DFT results

Calculations on Bi2TaNbO8 [C2] with r²SCAN yield a mean interatomic distance between niobium and its 4 nearest neighbouring atoms of 1.913 angstrom and a mean interatomic distance between tantalum and its 4 nearest neighbouring atoms of 1.922 angstrom.
With HSE06, we obtain for Mg1 Pb2 S2 Se1 [Immm, No. 71] a computed minimum direct band gap of 1.867 eV.
Calculations on As5 B2 Ga4 Sb1 [P3m1, No. 156] with r²SCAN yield a min. optical phonon freq. at Γ (imag. as negative) of 42.93 cm^-1.
With r²SCAN, we obtain for NiAs-type magnesium sulfide an atomic volume of 17.7 Å3/atom. Experimentally, MgS (Fm-3m) has a volume of 17.61 Å³/atom (diffraction).
With PET-OMAD-S (machine-learned potential), we obtain for H6 Ir1 K1 Pb1 [P3m1, No. 156] a min. optical phonon freq. at Γ (imag. as negative) of 73.83 cm^-1.
With r²SCAN, we obtain for Au5 Pt1 [Cmmm, No. 65] a density of electronic states g(E) within roughly 0.2 eV on either side of the Fermi level of 0.296 states/eV per atom.
Calculations on rock-salt sodium chloride [Fm-3m, No. 225] (under biaxial strain of +0.8% in the (110) plane) with rSCAN yield an atomic volume of 21.7 Å3/atom. When unstrained NaCl (Fm-3m) is measured, the volume is 22.19 Å³/atom (diffraction).
Calculations on Cu2In [I4/mmm] with PBEsol+D3 yield a density of electronic states g(E) within roughly 0.2 eV on either side of the Fermi level of 0.235 states/eV per atom and an average band velocity magnitude at EF of 11.71 10⁵ m/s.
With r²SCAN, we obtain for Cd1 Se6 Zn5 [P31m, No. 157] a crystallographic density Dx of 5.337 g/cm³, a ⟨dNN⟩ of 2.466 angstrom, an a of 7.023 angstrom, a unit-cell edge length c of 6.652 angstrom, a mean interatomic distance between cadmium and its 4 nearest neighbouring atoms of 2.637 angstrom and a mean interatomic distance between zinc and its 4 nearest neighbouring atoms of 2.459 angstrom.
With r²SCAN, we obtain for Hf6ZrTiRh4 [I4mm] a formation energy per atom of -0.62 eV atom⁻¹.
With LDA, we obtain for lutetium niobate [I41/amd, No. 141] (external pressure of 6 GPa) a computed minimum direct band gap of 4.031 eV.
Calculations on Pd1 Pt3 [I4/mmm, No. 139] (under biaxial strain of +3% in the (001) plane) with HSE06 (remark: without LO-TO splitting) yield a highest phonon wavenumber at q = 0 (without LO–TO splitting) of 204 cm^-1.
Calculations on Al2 Ta1 [P6/mmm, No. 191] (same cell size and shape as ZrAl2) with HSE06 yield a min. optical phonon freq. at Γ (imag. as negative) of -29.97 cm^-1.
With r²SCAN, we obtain for F1 Lu1 Se1 [P4/nmm, No. 129] a computed bandgap of 1.56 eV.
With PET-MAD-S 1.6 (machine-learned potential), we obtain for Ca1 Ir2 La1 Sn2 [P4mm, No. 99] a maximum phonon frequency at Γ (simulation cell) of 200.3 cm^-1.
Calculations on In1 Lu3 N1 [Pm-3m, No. 221] (same cell size and shape as Sc3InN) with r²SCAN yield a density of electronic states g(E) within roughly 0.2 eV on either side of the Fermi level of 0.310 states/eV per atom, a polarization-averaged intraband plasma energy of 3.741 eV and a directionally averaged resistivity–mean free path product of 19.42 10⁻¹⁶ Ω m².
With vdW-DF, we obtain for Hf2ZrS6 [Cm] (+2% uniaxial strain along [100]) an atomic volume of 23.4 Å3/atom.
With PBEsol+SOC, we obtain for NbS [P63/mmc] (started as wurtzite) an average band velocity magnitude at EF of 3.663 10⁵ m/s.
With r²SCAN, we obtain for potassium hydrosulfide [P21/m, No. 11] a static dielectric constant of 5.8.
With PBEsol, we obtain for Ni1 Rh1 W6 [Pm-3, No. 200] a density of electronic states g(E) within roughly 0.2 eV on either side of the Fermi level of 1.109 states/eV per atom, a G_VRH of 121.5 GPa, a VRH Young's modulus of 322.1 GPa, a C11 of 601.4 GPa, a C12 of 160.1 GPa and a C44 of 79.63 GPa.
Calculations on Ga1 In3 O12 Sc4 [P-1, No. 2] with r²SCAN yield an atomic volume of 11.5 Å3/atom.
With PBEsol, we obtain for In5 P3 Sb2 [Imm2, No. 44] a min. optical phonon freq. at Γ (imag. as negative) of 32.97 cm^-1, an average lattice thermal conductivity at 300 K of 9.601 W/m-K and a lattice thermal conductivity (κxx + κyy + κzz)/3 at 300 K with one isotope per element of 9.627 W/m-K.
With LDA, we obtain for Ca1 Ir2 Ti1 [P4/mmm, No. 123] a density of electronic states g(E) within roughly 0.2 eV on either side of the Fermi level of 0.379 states/eV per atom.
Calculations on Cd1 In2 O6 Si1 [R3, No. 146] (under biaxial strain of +1.5% in the (0001) plane) with B3LYP yield a computed minimum direct band gap of 3.459 eV.
With HISS, we obtain for Na2LiZr3Rh3Sn3 [Imm2] a hole eff. mass (directional harmonic avg.) of 0.488 m0, a G_VRH of 71.97 GPa, a VRH Young's modulus of 183.0 GPa, a maximum phonon frequency at Γ (simulation cell) of 405.6 cm^-1, a mixing enthalpy with respect to F-43m LiZrRhSn and F-43m NaZrRhSn of 4.739 meV per atom and a Poisson's ratio (Hill) of 0.271.
Calculations on Ba2HfS2Se2 [I4/mmm] with PET-OMat-S (machine-learned potential) yield a G_VRH of 27.02 GPa, a VRH Young's modulus of 69.13 GPa, a C11 of 112.4 GPa, a C12 of 28.48 GPa, a C13 of 25.10 GPa and a C33 of 90.49 GPa.
With PET-MAD-S 1.6 (machine-learned potential), we obtain for C3 Ge2 Si6 Sn1 [Fmm2, No. 42] an atomic volume of 17.0 Å3/atom.
With B1WC, we obtain for S3 Te1 W2 [P3m1, No. 156] (+2% strain along [11-20], no Poisson relaxation) a computed bandgap of 0.91 eV.
With optB88-vdW, we obtain for T2-MgAl2C2 [P-3m1] (remark: doubtful: it includes the strain energy of another functional's geometry) a formation energy per atom of -0.22 eV atom⁻¹.
With PET-OMat-S (machine-learned potential), we obtain for Al1 Au1 Ta2 [P4/mmm, No. 123] a formation energy per atom of -0.17 eV atom⁻¹.
Calculations on Co3 Ir1 Ta2 [R-3m, No. 166] with PBEsol+SOC yield a net magnetic moment μ of 0.33 Bohr magnetons per atom.
Calculations on lithium hexahydridoplatinate(IV) [Fm-3m, No. 225] (under biaxial strain of +2.4% in the (001) plane) with PBEsol yield a strain energy Es of 1.747 meV per atom and an average of the two in-plane principal stresses (tension taken as positive) of 1.578 GPa.